Simulation summary

## Fe$_4$B$_3$ in C2/c, #15
PBEsol results
density of states within about 0.4 eV of the Fermi level: 0.684 states/eV per atom
spin polarisation near the Fermi level: -31.00 %
largest spin moment on one atom: 1.712 μB

## BaPtZnIn in R3m, #160
PBEsol results
elastic Debye temperature: 167.9 K

## NiCu in I41/amd
PBEsol results
density of states within about 0.2 eV of the Fermi level: 1.452 states/eV per atom
mean Fermi velocity: 1.569 10⁵ m/s

## SnPt$_3$S$_4$Se$_4$ in P3m1, #156, neutral $\mathrm{Sn_{Pt}}$ defect (site 2 of 3), 36-atom supercell, referenced to the pure elements
HSE06+D3(BJ) results
remark: doubtful: it includes the strain energy of another functional's geometry
formation energy: -0.17 eV

## AgGaTe$_2$ in I-42d, #122
HSE06 results
theoretical band gap: 1.19 eV
measured: band gap 1.32 eV

## Zr$_6$FeSb$_2$ in P-62m, #189, $\mathrm{Ti_{Zr}}$ defect (13-fold site), 5.56% Ti doping
r²SCAN+SOC results
density of states within about 0.4 eV of the Fermi level: 0.921 states/eV per atom

## Ti$_3$Ru$_2$ in P4/mmm, #123, (101) face, film 9.0 angstroms in thickness
r2SCAN results
mean distance to the nearest neighbour: 2.551 Å
distance between the film's outermost nuclei: 8.238 Å
shortest distance between two atoms: 2.393 Å

## MgHf2Zr in P4mm, Zn substituting for Mg, 1 in 9
HSE12 results
density of states within about 0.4 eV of the Fermi level: 0.641 states/eV per atom